| Crystal | Space group | System | Theory | Remark | Result | experiment |
|---|---|---|---|---|---|---|
| Pb2SSe | R-3m | (11-20) facet, t_film = 8.6 Å | r2SCAN meta-GGA | - | conduction band minimum below the vacuum level 3.33 eV | - |
| Ba-Mg-Al compound BaMg2Al2 | Cm | silicon-on-aluminum substitution (SiAl) (next to 3 Al and 3 Mg), site fraction 1/12 | GGA-PBE | - | substitution energy E_sub -0.36 eV | - |
| rock-salt lead(II) selenide | Fm-3m | - | DFT-LDA | - | cell volume per atom 27.7 Å^3/atom | volume = 28.71 Å³/atom (diffraction) |
| CsCl | Pm-3m | - | r2SCAN meta-GGA | doubtful: it includes the strain energy of another functional's geometry | ΔE_f -2.20 eV per atom | formation enthalpy = -433 kJ/mol (CsCl type, 298 K) |
| TiSn2S3Se3 | P3m1 | neutral oxygen interstitial (O_i), 36-atom supercell, elemental reference states | MACE-MPA-0 (machine-learned potential) | doubtful: it includes the strain energy of another functional's geometry | defect formation energy -0.25 eV | - |
| zirconium ruthenium vanadium silicide (Zr3Ru3VSi2) | P-62m | - | r2SCAN meta-GGA | doubtful: the cell and its end members may not have kept one structure | mixing enthalpy with respect to P-62m ZrRuSi and P-62m ZrRuV -42.18 meV per atom | - |
| 3C-aluminium nitride | - | (110) facet, t_film = 9.3 Å | PBEsol+D3 | - | conduction band minimum below the vacuum level 3.13 eV | AlN (phase not stated): electron affinity = 1.9 eV (clean surface, approximate) |
| B4 magnesia | - | (10-10) facet, t_film = 11.4 Å | GGA-PBEsol | - | calculated energy band gap 2.86 eV | bulk MgO (Fm-3m): band gap = 7.67 eV (ground-state structure, not zinc-blende) |
| ScSbSe2Te | R3m | two-dimensional (2D) nanosheet, layer count 2 | r2SCAN meta-GGA | doubtful | workfunction 6.33 eV | - |
| B20 AlPt | - | - | LAK | doubtful | density of states within about 0.4 eV of the Fermi energy 0.151 states/eV per atom | - |
| boron nitride | P-6m2 | two-dimensional (2D) nanosheet, layer count 3 | GGA-PBE | - | conduction band minimum below the vacuum level 1.32 eV | BN (cubic, F-43m): electron affinity = -0.3 eV |
| Ge5SSe2Te2 | Cm | - | MACE-MPA-0 (machine-learned potential) | - | B_0 29 GPa | - |